Computed values

| compound | space group | system | theory | result | observed |
|---|---|---|---|---|---|
| cubic diamond (C) | - | external pressure of 1.5 GPa | LDA | unit cell dimension a 3.528 angstrom; theoretical density 3.634 g/cm³; mean nearest-neighbour distance 1.528 angstrom | C (diamond (bort), Fd-3m) at ambient pressure: density 3.5 g/cm³; C (diamond, Fd-3m) at ambient pressure: a = 3.57 Å |
| rhombohedral GaAlAsSb | R3m, #160 | - | PBE | unit cell dimension a 4.221 angstrom; cell parameter along the c axis 20.73 angstrom; theoretical density 4.567 g/cm³; mean nearest-neighbour distance 2.541 angstrom; shortest Ga–neighbor distance in the first coordination shell 2.495 angstrom; maximum first-shell Ga–neighbour separation r$_{max}$ 2.626 angstrom | - |
| Ta2CSi | Pmmn | at 3 GPa | r2SCAN | unit cell dimension a 3.067 angstrom; b-axis lattice constant 4.762 angstrom; cell parameter along the c axis 7.579 angstrom; theoretical density 12.06 g/cm³; mean nearest-neighbour distance 2.239 angstrom; d$_{avg}$ (Ta site to first-shell neighbours) 2.366 angstrom | - |
| La2MgSnO6 | P4/mmm | - | PBEsol | unit cell dimension a 3.971 angstrom; cell parameter along the c axis 8.015 angstrom; theoretical density 6.790 g/cm³; mean nearest-neighbour distance 2.119 angstrom | - |
| trigonal Pt$_2$AuCuAl$_{12}$ | P3m1, #156 | external pressure of 20 GPa | r2SCAN | unit cell dimension a 4.158 angstrom; cell parameter along the c axis 15.04 angstrom; theoretical density 7.185 g/cm³; mean nearest-neighbour distance 2.442 angstrom; mean distance between the gold site and the 8 closest atoms 2.559 angstrom | - |
| orthorhombic Ag$_4$CrO$_4$ | Cmcm, #63 | - | PBE+U | unit cell dimension a 9.694 angstrom; b-axis lattice constant 8.448 angstrom; cell parameter along the c axis 6.572 angstrom | - |
| monoclinic In$_4$Ga$_4$P$_5$As$_3$ | Cm, #8 | [010] axis strained uniaxially by -0.8% | PBE | unit cell dimension a 14.33 angstrom; b-axis lattice constant 8.147 angstrom; cell parameter along the c axis 7.162 angstrom; theoretical density 4.729 g/cm³; mean nearest-neighbour distance 2.466 angstrom; shortest As–neighbor distance in the first coordination shell 2.472 angstrom | - |
| Y2Co12Ge7 | P-6 | - | PBE | unit cell dimension a 9.338 angstrom; cell parameter along the c axis 3.761 angstrom | - |
| ScGaO3 | R3c | - | PBEsol | unit cell dimension a 5.174 angstrom; cell parameter along the c axis 13.74 angstrom; theoretical density 5.089 g/cm³; mean nearest-neighbour distance 1.960 angstrom | - |
| monoclinic Ru$_4$PdNi$_3$Si$_4$ | Pm, #6 | [010] axis strained uniaxially by +0.5% | r2SCAN | unit cell dimension a 5.225 angstrom; b-axis lattice constant 3.950 angstrom; cell parameter along the c axis 7.235 angstrom; theoretical density 8.916 g/cm³; mean nearest-neighbour distance 2.362 angstrom; shortest Ru–neighbor distance in the first coordination shell 2.320 angstrom | - |
| orthorhombic TmFe6Ga6 | Immm, no. 71 | - | PBE | unit cell dimension a 5.017 angstrom; b-axis lattice constant 8.478 angstrom; cell parameter along the c axis 8.638 angstrom | - |
| tetragonal In$_5$Bi$_3$ | I4/mcm, #140 | [110] axis strained uniaxially by -1.5% | PBE | unit cell dimension a 8.382 angstrom; cell parameter along the c axis 13.46 angstrom; theoretical density 8.439 g/cm³; mean nearest-neighbour distance 3.267 angstrom; shortest In–neighbor distance in the first coordination shell 3.183 angstrom; maximum first-shell In–neighbour separation r$_{max}$ 3.938 angstrom | unstrained In5Bi3 (I4/mcm): a = 8.544, c = 12.68 Å (X-ray powder diffraction) |
| Li3Hg | Fm-3m | - | PBEsol | unit cell dimension a 6.490 angstrom; theoretical density 5.379 g/cm³; mean nearest-neighbour distance 2.810 angstrom; shortest Hg–neighbor distance in the first coordination shell 2.810 angstrom; maximum first-shell Hg–neighbour separation r$_{max}$ 2.810 angstrom | a = 6.548 Å (Li3Bi type, cubic) |
| 4H-ZnS | - | - | PBE | unit cell dimension a 3.847 angstrom; cell parameter along the c axis 12.59 angstrom; theoretical density 4.011 g/cm³; mean nearest-neighbour distance 2.357 angstrom | a = 3.814, c = 12.46 Å (4H); ZnS (wurtzite, P63mc): density 4.1 g/cm³ (synthetic) |
| Zn4SSeTe2 | Cm | - | PBEsol | unit cell dimension a 13.58 angstrom; b-axis lattice constant 4.096 angstrom; cell parameter along the c axis 7.095 angstrom; theoretical density 5.365 g/cm³; mean nearest-neighbour distance 2.429 angstrom; interaxial angle β in the conventional cell 100.1 deg | - |
| orthorhombic Sr$_3$ZrHfTiO$_9$ | Amm2, #38 | external pressure of 5 GPa | LDA | unit cell dimension a 3.973 angstrom; b-axis lattice constant 5.618 angstrom; cell parameter along the c axis 16.95 angstrom; theoretical density 6.360 g/cm³; mean nearest-neighbour distance 2.086 angstrom; shortest Zr–neighbor distance in the first coordination shell 2.002 angstrom | - |
| tetragonal LaOI | P4/nmm, #129 | - | PBE+D3(BJ) | unit cell dimension a 4.139 angstrom; cell parameter along the c axis 8.985 angstrom; theoretical density 6.081 g/cm³; mean nearest-neighbour distance 2.747 angstrom | a = 4.144, c = 9.126 Å (PbFCl type) |
| SrSn2As2 | R-3m | +1.6% biaxial strain in the (0001) plane | PBEsol | unit cell dimension a 4.287 angstrom; cell parameter along the c axis 26.00 angstrom; theoretical density 5.716 g/cm³; mean nearest-neighbour distance 2.875 angstrom; shortest Sn–neighbor distance in the first coordination shell 2.812 angstrom; maximum first-shell Sn–neighbour separation r$_{max}$ 2.812 angstrom | unstrained SrSn2As2 (R-3m): a = 4.201, c = 26.715 Å (295 K, powder X-ray diffraction) |
| monoclinic V$_2$Co$_3$Cu$_3$ | C2/m, #12 | - | PBEsol | unit cell dimension a 8.049 angstrom; b-axis lattice constant 3.441 angstrom; cell parameter along the c axis 7.135 angstrom; theoretical density 8.839 g/cm³; mean nearest-neighbour distance 2.414 angstrom; interaxial angle β in the conventional cell 116.8 deg | - |
| tetragonal ordered Zr$_{0.25}$Ti$_{0.75}$O$_2$ | P-4m2, #115 | external pressure of 4 GPa | PBE | unit cell dimension a 3.843 angstrom; cell parameter along the c axis 9.860 angstrom; theoretical density 4.137 g/cm³; mean nearest-neighbour distance 1.968 angstrom; shortest Ti–neighbor distance in the first coordination shell 1.954 angstrom; maximum first-shell Ti–neighbour separation r$_{max}$ 1.997 angstrom | - |
| rhombohedral ordered Hg$_{0.2}$Zn$_{0.8}$S | R3m, #160 | - | PBEsol | unit cell dimension a 3.848 angstrom; cell parameter along the c axis 47.66 angstrom; theoretical density 5.073 g/cm³; mean nearest-neighbour distance 2.336 angstrom; shortest Zn–neighbor distance in the first coordination shell 2.304 angstrom; maximum first-shell Zn–neighbour separation r$_{max}$ 2.344 angstrom | - |
| monoclinic Y$_2$Sc$_3$N$_5$ | C2/m, #12 | - | PBEsol | unit cell dimension a 10.88 angstrom; b-axis lattice constant 3.271 angstrom; cell parameter along the c axis 8.028 angstrom; theoretical density 5.105 g/cm³; mean nearest-neighbour distance 2.266 angstrom; interaxial angle β in the conventional cell 119.4 deg | - |
| Hg6SSe2Te3 | P3m1 | - | r2SCAN | unit cell dimension a 4.488 angstrom; cell parameter along the c axis 21.99 angstrom; theoretical density 7.691 g/cm³; mean nearest-neighbour distance 2.708 angstrom; shortest Te–neighbor distance in the first coordination shell 2.803 angstrom; maximum first-shell Te–neighbour separation r$_{max}$ 2.842 angstrom | - |
| Ti2CoPtSi2 | P21/m | +3.6% uniaxial strain along [100] | PBEsol | unit cell dimension a 6.408 angstrom; b-axis lattice constant 3.662 angstrom; cell parameter along the c axis 7.047 angstrom; theoretical density 8.152 g/cm³; mean nearest-neighbour distance 2.387 angstrom; shortest Si–neighbor distance in the first coordination shell 2.232 angstrom | - |